BeCdSn2P4 [I-4] by PBE => cell volume per atom 23 Å³/atom
α-KHF2 [I4/mcm], neutral H interstitial, 32-atom cell, from the pure elements by AM05 (remark: doubtful: it includes the strain energy of another functional's geometry) => E_f 4.4 eV
Zn5S3Se2 [I-4m2], Al substituting for Zn (next to 4 S), 1 in 25 by PBEsol+D3(BJ) (remark: doubtful: it includes the strain energy of another functional's geometry) => ΔE_sub 1.0 eV
hexagonal intermetallic Cu2SnBi(11-20) surface [P-6m2], slab thickness = 6.4 Å by PBE+D3 (remark: doubtful: it includes the strain energy of another functional's geometry) => surface energy per unit area 1.0 J m⁻²
NbAs2 [C2/m], (100) surface, 4.1 Å film by PET-MAD-S 1.6 (machine-learned potential) => surface energy per unit area 1.1 J m⁻²
CaCu5-type LaNi5 by PBE => density of states N(E) averaged over approximately E_F ± 0.4 eV 1.110 states/eV per atom, spin polarisation near the Fermi level -32.88 %, largest local spin magnetic moment μ_spin 0.342 μ_B
monoclinic ScAlB2N4 [Pm] by MACE-MPA-0 (machine-learned potential) => cell volume per atom 9 Å³/atom
orthorhombic cadmium sulfide CdS [Imm2], Mn on the Cd site, 1-in-16 doping, with -1% equibiaxial strain parallel to (110) by RPBE => total spin magnetic moment of the cell 5 μ_B, largest local spin magnetic moment μ_spin 4.549 μ_B
orthorhombic nickel indium antimonide Ni2InSb(100) surface [Pmn21], slab thickness = 5.8 Å by PBEsol => density of states N(E) averaged over approximately E_F ± 0.2 eV 0.653 states/eV per atom
trigonal indium scandium aluminum arsenide In2ScAlAs4 [P3m1] by PBEsol => lattice parameter a 4.223 Å, unit-cell edge length c 13.84 Å, calculated density 4.672 g/cc, average nearest-neighbour interatomic distance 2.561 Å, closest atom–atom distance 2.473 Å
AgW3 [Fm-3m] by SevenNet-0 (machine-learned potential) => formation enthalpy 0.5 eV atom⁻¹
Ga3PAs2 [Imm2], (010) surface, 11.8 Å film by HSE06@PBE => E_vac − E_CBM 3.8 eV
GeSe, 2D sheet by PBEsol+SOC => ionization potential 4.6 eV
trigonal In3GaSe3S [P3m1], Pb on the In site (site 1 of 3), +3% biaxial strain in the (0001) plane (indexed on the ordered cell), 1 in 12 by PBE+D3 (remark: doubtful: it includes the strain energy of another functional's geometry) => ΔE_sub 1.2 eV
rhombohedral Hg2Zn2Se2TeS [R3m] by PBEsol+D3(BJ) => calculated energy band gap 0.0 eV
hexagonal hafnium molybdenum tungsten nitride Hf3MoW2N6 [P-62m] by r2SCAN => density of states N(E) averaged over approximately E_F ± 0.4 eV 0.335 states/eV per atom, alloy formation enthalpy from the P-6m2 parent compounds HfWN2 and HfMoN2 -1.914 meV per atom
wurtzite AlP(10-10) surface, slab thickness = 10.0 Å by r2SCAN => calculated energy band gap 2.2 eV [experimental value: bulk AlP (F-43m): band gap 2.45 eV (300 K, indirect absorption edge)]
rhombohedral yttrium lutetium scandium oxide YLuSc2O6 [R3] by MACE-MPA-0 (machine-learned potential) => formation enthalpy -3.7 eV atom⁻¹
rutile TiO2(100) surface [P42/mnm], slab thickness = 4.6 Å by HSE06 => calculated smallest direct gap 4.839 eV [experimental value: bulk TiO2 (rutile, P42/mnm): smallest direct gap 3.2 eV]
ZrNb3N4 [Pm-3m] by SevenNet-0 (machine-learned potential) => cell volume per atom 11 Å³/atom
SiP, neutral Si-on-P antisite (site 3 of 3) in a sheet, 36-atom cell by HSE06@PBE => calculated E_LUMO − E_HOMO 1.032 eV, total spin magnetic moment of the cell 1 μ_B, largest local spin magnetic moment μ_spin 0.194 μ_B
tetragonal ordered Hf0.5Zr0.5N(101) surface [I41/amd], slab thickness = 8.1 Å by LDA => work function Φ 2.9 eV
Ta2NbC3 [C2/m], S substituting for C (site 2 of 2), 1 in 15 by r2SCAN+SOC => density of states N(E) averaged over approximately E_F ± 0.4 eV 0.331 states/eV per atom
orthorhombic ordered Sn0.5Si0.5O2 [Cmmm], Ag on the Si site, substituted fraction x = 1/4 by PBE => calculated maximum gap around the Fermi energy 0.680 eV, calculated E_LUMO − E_HOMO 0.000 eV